Task: estimate the PBE result for NaAgCr2F8 (Immm).
Answer: magnetic moment per atom 0.50 Bohr magnetons per atom

Q: What does PBE+D3(BJ) give for WVS4 (P-3m1)?
A: The volume is 16.9 Å3/atom.

Task: estimate the vdW-DF-cx result for ordered Hg0.2Zn0.8Te (I-4).
Answer: average electron effective mass 0.05 m_e

Q: What does PET-OMat-S+D3(BJ) (machine-learned potential) give for InNbC2 (P63mc)?
A: The incompressibility is 143 GPa.

Q: What does r2SCAN give for Cd4SSeTe2 (P3m1) (biaxial ε∥ = -1.5%, (0001) plane)?
A: The volume is 30.5 Å3/atom.

Task: estimate the optB88-vdW result for KSb2 (Fd-3m) (remark: doubtful).
Answer: formation enthalpy -0.33 eV/atom

Task: estimate the LDA result for IrCu6Al (R-3m) (biaxial ε∥ = -1%, (0001) plane).
Answer: volume 11.6 Å3/atom

Task: estimate the GW (G0W0 from PBEsol) result for ordered Ga0.75Al0.25P (Amm2) (under an applied pressure of 1.5 GPa).
Answer: calculated Eg (direct) 2.103 eV

Q: What does revPBE give for PtCu3 (Pm-3m)?
A: The N(E) within ~0.2 eV of EF is 0.414 states/eV per atom.

Q: What does r2SCAN give for ScN (F-43m) (same cell size and shape as GaN) (remark: without LO-TO splitting)?
A: The ω_max(Γ) is 710 cm^-1.
In experiments on ScN (Fm-3m), the highest zone-centre phonon is 340.7 cm⁻¹ (film, spectroscopic ellipsometry).

Task: estimate the PBEsol result for In2Al5As7 (I-4m2) (biaxial ε∥ = -3%, (110) plane).
Answer: average electron effective mass 0.27 m_e

Q: What does PET-MAD-S 1.6 (machine-learned potential) give for WS3 (P-421m) (remark: doubtful)?
A: The volume is 33.3 Å3/atom.

Q: What does BLYP give for NaPbI3 (Pm-3m)?
A: The Poisson's ratio νH in the Hill approximation is 0.336.

Task: estimate the PBEsol+D3(BJ) result for ordered Cd0.8Hg0.2Se (I-4m2).
Answer: formation enthalpy -0.42 eV/atom

Q: What does r2SCAN give for Ti2Ru3Al3 (P-4m2) (biaxial ε∥ = +1.6%, (100) plane)?
A: The N(E) within ~0.2 eV of EF is 0.471 states/eV per atom.

Task: estimate the LDA result for BiInGa2O6 (P-3m1).
Answer: C13 149.4 GPa, C33 269.2 GPa, C44 92.53 GPa, Poisson's ratio νH in the Hill approximation 0.341, polycrystalline longitudinal sound velocity 5.940 km s⁻¹ and transverse acoustic velocity vT in polycrystalline form 2.920 km s⁻¹

Task: estimate the PBEsol result for TiNbRu2 (Fm-3m).
Answer: average Fermi velocity 3.422 10⁵ m/s

Q: What does PBEsol give for SnCSi (Cm)?
A: The N(E) within ~0.2 eV of EF is 0.201 states/eV per atom.

Task: estimate the PBE result for Fe2P (P-62m).
Answer: magnetic moment per atom 0.94 Bohr magnetons per atom
When it is measured, the saturation moment per atom is 0.98 μB (single crystal, 4.2 K, magnetization along the principal axes).

Q: What does PBEsol give for PbSrTi2O6 (P4mm) (remark: doubtful)?
A: The average electron effective mass is 0.63 m_e.

Q: What does r2SCAN give for ordered Ta0.5Nb0.5C (P-6) (biaxial ε∥ = +0.8%, (0001) plane)?
A: The N(E) within ~0.4 eV of EF is 0.476 states/eV per atom, the strain energy per atom is 1.750 meV per atom and the average in-plane normal stress (+ tensile, − compressive) is 2.709 GPa.

Q: What does LDA give for ordered Hg0.5Zn0.5S (P3m1) (P3m1 ordered phase, 12% dissimilar pairs) (remark: doubtful: it includes the strain energy of another functional's geometry)?
A: The relative energy vs. the P3m1 ordering with 25% heteroatomic pairs is -0.873 meV per atom.

Q: What does PET-OMat-S (machine-learned potential) give for MnFePt2 (I-4m2) (remark: not the ground state)?
A: The formation enthalpy is -0.24 eV/atom.

Task: estimate the WC result for ScVSe2Te2 (P-6m2).
Answer: N(E) within ~0.2 eV of EF 0.630 states/eV per atom, spin polarization ratio near the Fermi energy 0.99 % and maximum site-projected spin moment 1.007 μ_B